HfTa2O6 [I4/mmm] by DFT-PBEsol -> electronic DOS in a window of about ±0.2 eV centered on the Fermi energy 0.964 states/eV per atom
Ge2PdPt5Si [Amm2], at 9 GPa by DFT-r2SCAN -> lattice parameter a 3.543 Å, b-axis lattice constant 11.31 Å, length of lattice vector c 6.511 Å, density 15.97 g/cm^3, average nearest-neighbor distance 2.470 Å, shortest Si nearest-neighbour distance 2.458 Å
ordered Sn0.5Si0.5TiO4 [Cmm2] by r²SCAN+rVV10 -> formation energy per atom -2.8 eV atom⁻¹
MgPb3Te6Zn2 [P3m1], on the lattice of MgCd3Zn2Te6 by DFT-PBEsol (remark: doubtful) -> electronic DOS in a window of about ±0.4 eV centered on the Fermi energy 0.094 states/eV per atom
ordered Ge0.75Si0.25 [R3m], -1.2% biaxial strain in the (11-20) plane by DFT-PBEsol -> energy difference ΔE with respect to the unstrained lattice 3.538 meV atom⁻¹, average in-plane normal stress (+ tensile, − compressive) -2.131 GPa
CdMnSe2 [Cm], -0.8% biaxial strain in the (010) plane by DFT-PBEsol -> longest Se bond length in the first coordination shell 2.629 Å, (010) out-of-plane strain 0.928 %
Co9Pd [Amm2] by DFT-PBE -> calculated band gap Eg 0.0 eV
ordered Si0.5Ge0.5 [R-3m], on the lattice of SiSn by PET-MAD-S 1.6 (machine-learned potential) -> bulk modulus B0 23 GPa
α-cristobalite silica [P41212], -0.75% biaxial strain in the (001) plane by PET-OMAD-S (machine-learned potential) -> mean atomic volume 15 A^3/atom [lab value: unstrained SiO2 (P41212): volume 14.36 Å³/atom (301 K, diffraction)]
Cl2Li5N [R-3m], at 6 GPa by DFT-PBEsol -> lattice parameter a 3.482 Å, length of lattice vector c 27.01 Å, density 2.101 g/cm^3, average nearest-neighbor distance 2.102 Å
CuSe2Y [P21/c], +1.5% biaxial strain in the (100) plane by DFT-PBEsol -> mean atomic volume 21 A^3/atom
ordered Mg0.5Hg0.5Se [Pm], +0.5% biaxial strain in the (001) plane by DFT-PBEsol -> hole eff. mass (directional harmonic avg.) 0.456 m_e, energy difference ΔE with respect to the unstrained lattice 0.303 meV atom⁻¹, average in-plane normal stress (+ tensile, − compressive) 0.371 GPa
HfN3VZr [P3m1] by DFT-r2SCAN (remark: doubtful) -> electronic DOS in a window of about ±0.2 eV centered on the Fermi energy 0.493 states/eV per atom
ordered NbAs0.25P0.75 [C2] by DFT (LDA) (remark: doubtful) -> electronic DOS in a window of about ±0.2 eV centered on the Fermi energy 0.112 states/eV per atom
Cu2SeBr2 [Pmmm], at 4 GPa by rev-vdW-DF2 (remark: doubtful: it relaxed to a cell whose proportions differ from the given one's by over 8%) -> electronic DOS in a window of about ±0.2 eV centered on the Fermi energy 0.800 states/eV per atom
O5SbTa [I4mm] by DFT-PBEsol (remark: doubtful) -> hole eff. mass (directional harmonic avg.) 1.443 m_e
HfO4Sn [I41md] by DFT-PBE -> min. optical phonon freq. at Γ (imag. as negative) 71.70 cm⁻¹
WS2 [Fd-3m] by DFT-PBEsol -> formation energy per atom -0.5 eV atom⁻¹ [lab value: WS2 (P63/mmc): formation enthalpy -259.4 kJ/mol (thermochemical tables)]
CoAl3 [Pm-3m], -1.2% uniaxial strain along [111] by SevenNet-l3i5 (machine-learned potential) -> mean atomic volume 14 A^3/atom
ordered Cd0.5Zn0.5O [P-4m2] by r²SCAN+D3(BJ)-ATM (remark: without LO-TO splitting) -> highest Γ-point phonon frequency 515 cm⁻¹
ordered Hf0.5Ti0.5SiO4 [Pmmm], -4.5% biaxial strain in the (010) plane, other dimensions held by DFT-r2SCAN -> hole eff. mass (directional harmonic avg.) 1.973 m_e, average in-plane normal stress (+ tensile, − compressive) -40.58 GPa
ordered Cd0.5Zn0.5Te [P-4m2], -1% biaxial strain in the (001) plane by DFT-PBE -> hole eff. mass (directional harmonic avg.) 0.152 m_e, energy difference ΔE with respect to the unstrained lattice 1.117 meV atom⁻¹, average in-plane normal stress (+ tensile, − compressive) -0.494 GPa
cubic strontium chloride, +2% biaxial strain in the (001) plane, other dimensions held by DFT-PBEsol -> hole eff. mass (directional harmonic avg.) 1.026 m_e, energy difference ΔE with respect to the unstrained lattice 6.019 meV atom⁻¹, average in-plane normal stress (+ tensile, − compressive) 1.709 GPa
calcium oxide, +1% biaxial strain in the (001) plane by r²SCAN+D3(BJ)-ATM -> static k value 14 [lab value: unstrained CaO (Fm-3m): static permittivity 11.8 (283 K, at 2 MHz)]
Si2TaTi [R-3m] by DFT-PBEsol -> lattice parameter a 3.570 Å, length of lattice vector c 17.68 Å, density 7.275 g/cm^3, average nearest-neighbor distance 2.523 Å
CoFe2Pt [Immm] by PET-OMat-S (machine-learned potential) (remark: without LO-TO splitting) -> highest Γ-point phonon frequency 257 cm⁻¹
ordered Ba0.5Sr0.5RuO3 [Pmma], Pmma order with 67% unlike pairs by DFT-r2SCAN -> calculated band gap Eg 0.0 eV
CuGaSSe [Pmm2] by WC (remark: doubtful: the gap is so narrow that the bands may be crossed or inverted) -> calculated band gap Eg 0.1 eV [lab value: CuGaSSe (I-42d): optical gap 1.92 eV (absorption)]
ordered Ta0.5Nb0.5HfGe2 [Pmmm] by PET-OMat-S (machine-learned potential) -> min. optical phonon freq. at Γ (imag. as negative) -32.62 cm⁻¹
ordered In0.25Ga0.75As [Pm] by DFT-PBE -> density 5.137 g/cm^3, average nearest-neighbor distance 2.509 Å, lattice parameter a 6.809 Å, b-axis lattice constant 4.129 Å, length of lattice vector c 7.171 Å, interaxial angle β in the conventional cell 90.01 deg
GdNi [Cmcm], -3.6% uniaxial strain along [001] by DFT-PBE -> net magnetic moment μ 3.6 μB/atom [lab value: unstrained GdNi (Cmcm): saturation moment per atom 3.7 μB (bulk magnetization)]
ordered FeHf0.5Ti0.5O3 [R3], at 3 GPa by DFT (LDA) -> largest on-site spin moment 0.000 μ_B